Calculations on triclinic C$_{6}$H$_{8}$Al$_{2}$O$_{4}$ (P$\bar{1}$) (under 4.5 GPa) with r2SCAN+D3(BJ) yield a calculated E$_{g}$^dir of 3.481 eV.
With DFT (PBEsol), we obtain for orthorhombic RuCo$_{4}$Cu$_{3}$ (Pmmm) a magnetic moment per atom of 0.95 μB/atom.
Calculations on CuFePb (P4/nmm) (on the lattice of CuFeSb) with rVV10 yield a DOS within ~0.2 eV of E$_{F}$ of 0.702 states/eV per atom, a spin polarisation of the electronic states near the Fermi level of -34.51 %, a maximum local spin moment of 2.304 Bohr magnetons, an E$_{MCA}$ (positive: easy axis, negative: easy plane) of 0.083 meV per atom, a uniaxial magnetocrystalline anisotropy constant K$_{u}$ (positive for easy axis) of 0.806 MJ/m³ and a μ$_{orb}$ of the most magnetic element of 0.054 Bohr magnetons.
Calculations on orthorhombic NbRuCoPt (Pmmm) (biaxial ε$_{∥}$ = +3%, (001) plane) with PET-OMat-S (machine-learned potential) yield an average volume per atom of 14.8 Å³ per atom.
Calculations on tetragonal Ta$_{3}$Ni$_{4}$ (I4/mmm) (uniaxial [100] strain of -2%) with DFT-LDA yield a DOS within ~0.2 eV of E$_{F}$ of 0.530 states/eV per atom.
With HSE06 hybrid DFT, we obtain for monoclinic TaHf$_{2}$S$_{3}$Se$_{3}$ (Cm) a calculated energy gap of 0.00 eV.
Calculations on KCdCrBr6 (P312) (+0.5% biaxial strain in the (0001) plane) with DFT (PBEsol) yield an average volume per atom of 32.2 Å³ per atom.
With r2SCAN meta-GGA, we obtain for hexagonal NaAlAsH (P6$_{3}$mc) (remark: without LO-TO splitting) a highest Γ-point phonon frequency of 1674 cm^-1.
With r2SCAN+D3(BJ), we obtain for trigonal ZrSe$_{2}$O$_{6}$ (P$\bar{3}$m1) (biaxial ε$_{∥}$ = +1.5%, (0001) plane) an average volume per atom of 15.8 Å³ per atom.
With DFT (PBEsol), we obtain for tetragonal FeNi$_{9}$Zn$_{2}$ (P4/mmm) (-3% (001) biaxial strain, out-of-plane dimension fixed) a DOS within ~0.4 eV of E$_{F}$ of 1.016 states/eV per atom, a spin polarisation of the electronic states near the Fermi level of -27.76 %, a maximum local spin moment of 2.509 Bohr magnetons, a total energy per atom referenced to zero strain of 29.71 meV per atom and an average in-plane stress (σ$_{xx}$ + σ$_{yy}$)/2 (tensile > 0) of -15.80 GPa.
With HSE06 hybrid DFT, we obtain for monoclinic CsNa$_{2}$TaSe$_{3}$O (Cm) (under 2 GPa) a calculated energy gap of 3.56 eV.
With MACE-MPA-0 (machine-learned potential), we obtain for tetragonal MgSc$_{2}$Fe (P4/mmm) a bulk modulus of 63 GPa.
With r2SCAN meta-GGA, we obtain for tetragonal SnSi$_{3}$ (P$\bar{4}$m2) a heat of formation of 0.13 eV/atom.
Calculations on rhombohedral P (R$\bar{3}$m) (uniaxial [0001] strain of +1.2%) with rVV10 yield a calculated energy gap of 2.07 eV. Measurements on unstrained P (black phosphorus, Cmce) find a band gap of 0.3 eV (direct).
With r2SCAN meta-GGA, we obtain for tetragonal CdPb$_{4}$SSe$_{4}$ (I4/m) a ρ of 7.722 g cm⁻³, an avg. NN distance r$_{NN}$ of 2.869 angstrom, an a of 9.513 angstrom, a cell length c of 6.126 angstrom and a Cd-site bond length averaged over the 6 nearest neighbours of 2.903 angstrom.
Calculations on IrAuCu4 (Pmmm) with RPA@r2SCAN (remark: doubtful: it includes the strain energy of another functional's geometry) yield a heat of formation of 0.06 eV/atom.
With DFT (PBEsol), we obtain for rhombohedral V$_{6}$AgSe$_{8}$ (R$\bar{3}$) an average volume per atom of 18.3 Å³ per atom.
With rVV10, we obtain for monoclinic C$_{6}$H$_{7}$NO$_{3}$ (P2$_{1}$/m) (under 1.5 GPa) (remark: doubtful) a reciprocal of the direction-averaged inverse hole effective mass of 2.273 mₑ.
Calculations on hexagonal W$_{3}$NbSe$_{8}$ (P$\bar{6}$m2) with HSE06+D3(BJ) yield a calculated energy gap of 0.00 eV.
With HSE06 hybrid DFT, we obtain for trigonal LaGaN$_{2}$ (P3$_{1}$21) (uniaxial [0001] strain of -2.4%) an average volume per atom of 14.9 Å³ per atom.
With vdW-DF3-opt2, we obtain for orthorhombic Hf$_{4}$O$_{4}$TeS$_{3}$ (Pmm2) (remark: doubtful: it includes the strain energy of another functional's geometry) a relative energy vs. the I4mm ordering with 57% heteroatomic pairs of 9.778 meV per atom.
With DFT (PBEsol), we obtain for orthorhombic SrMn$_{3}$O$_{4}$ (Cmmm) a DOS within ~0.2 eV of E$_{F}$ of 0.409 states/eV per atom, a spin polarisation of the electronic states near the Fermi level of -33.26 %, an arithmetic mean of the Voigt and Reuss shear moduli of 56.66 GPa, a Hill Young's modulus E$_{H}$ of 139.0 GPa, a maximum local spin moment of 3.035 Bohr magnetons and a Poisson's ratio ν$_{H}$ in the Hill approximation of 0.227.
With EAM (force field), we obtain for tetragonal Pt$_{5}$NiCu$_{4}$ (P4/mmm) a bulk modulus of 198 GPa.
Calculations on triclinic PbSnTe$_{2}$ (P$\bar{1}$) (C2/m atomic arrangement) with DFT-LDA yield a calculated energy gap of 0.25 eV.
Calculations on monoclinic PbTiGeO$_{5}$ (C2/c) with MS2 yield a calculated energy gap of 2.25 eV.
With HSE06 hybrid DFT, we obtain for trigonal Al$_{2}$B$_{6}$N$_{5}$P$_{3}$ (P3m1) (remark: doubtful: it includes the strain energy of another functional's geometry) a heat of formation of -0.57 eV/atom.
Calculations on hexagonal CdSe (P6$_{3}$/mmc) (starting from the C2/m structure) with DFT-LDA yield a bulk modulus of 62 GPa. When CdSe (wurtzite, P63mc) is measured, the bulk modulus is 53 GPa.
With r2SCAN meta-GGA, we obtain for orthorhombic Mg$_{2}$PdO$_{3}$ (Immm) a ρ of 5.588 g cm⁻³, an avg. NN distance r$_{NN}$ of 2.086 angstrom, an a of 3.039 angstrom, a b-axis lattice constant of 4.288 angstrom, a cell length c of 9.261 angstrom and a Pd-site bond length averaged over the 6 nearest neighbours of 2.238 angstrom.
Calculations on orthorhombic SrCu$_{2}$O$_{3}$ (Pmmn) with DFT (PBEsol) yield an average volume per atom of 13.1 Å³ per atom.
Calculations on YZnAl (P63/mmc) (-3.6% biaxial strain in the (0001) plane) with SG4 yield an average volume per atom of 19.4 Å³ per atom.
Calculations on monoclinic C$_{4}$H$_{8}$N$_{2}$O$_{3}$ (P2$_{1}$) (under 3 GPa) with HSE06+D3 yield an a of 4.920 angstrom, a b-axis lattice constant of 6.298 angstrom, a cell length c of 7.870 angstrom, a ρ of 1.804 g cm⁻³ and an avg. NN distance r$_{NN}$ of 1.111 angstrom. Experimentally, C4H8N2O3 (P21) has a = 5.062, b = 6.7, c = 8.054 Å (single crystal, 90 K, single-crystal X-ray diffraction, on the paper's own axes).
With r2SCAN meta-GGA, we obtain for NiAs-type ScTe (+1.5% [1$\bar{1}$00]/[11$\bar{2}$0] shear strain) an avg. NN distance r$_{NN}$ of 2.948 angstrom, a minimum distance from Sc to its nearest neighbors of 2.948 angstrom and a longest Sc–neighbour distance in the first coordination sphere of 2.958 angstrom.